DFT results

Crystal & Symmetry & Theory & Volume per atom [Å^3/atom] & experimental value \\
\hline
Zr2Te5 & Pmma & r2SCAN+rVV10 & 33.2 & - \\
ThPaN2 & P4/mmm & r2SCAN & 16.2 & - \\
Ac₂NiO₄ & I4/mmm & r2SCAN+U & 14.6 & - \\
Mn5Si2 & Ibam & r2SCAN & 12.9 & Mn5Si2 (P41212): volume 12.35 Å³/atom (diffraction) \\
Y₂Si₃O₃N₄ & P2₁ & r2SCAN & 11.8 & - \\
CsSr3Mg7Al9N16 & P1 & r2SCAN & 12.5 & - \\
KHf₃N₄ & R3̄m & r2SCAN+rVV10 & 13.2 & - \\
Li₂Sr₃GeTe₂ & P3̄m1 & r2SCAN+rVV10 & 29.4 & - \\
IrSi₂ & P4/mbm & r2SCAN & 14.9 & - \\
boron arsenide & P6₃mc & HSE06 & 13.6 & BAs (F-43m): volume 13.63 Å³/atom (diffraction) \\
Nd3Cu2Hf(PO4)(SO4)3(TeO3)4 & P1 & r2SCAN+U & 13.7 & - \\
Pb7PdCr8O32 & P1 & r2SCAN & 14.9 & - \\
LaNiNH₂ & P4/mmm & r2SCAN & 10.5 & - \\
TiNbIr₂B₅ & P3̄m1 & r2SCAN & 10.2 & - \\
ZnGaGeN₃ & Cc & r2SCAN+rVV10 & 11.3 & - \\
FeAlCrO₄ & P4₁22 & r2SCAN & 9.9 & - \\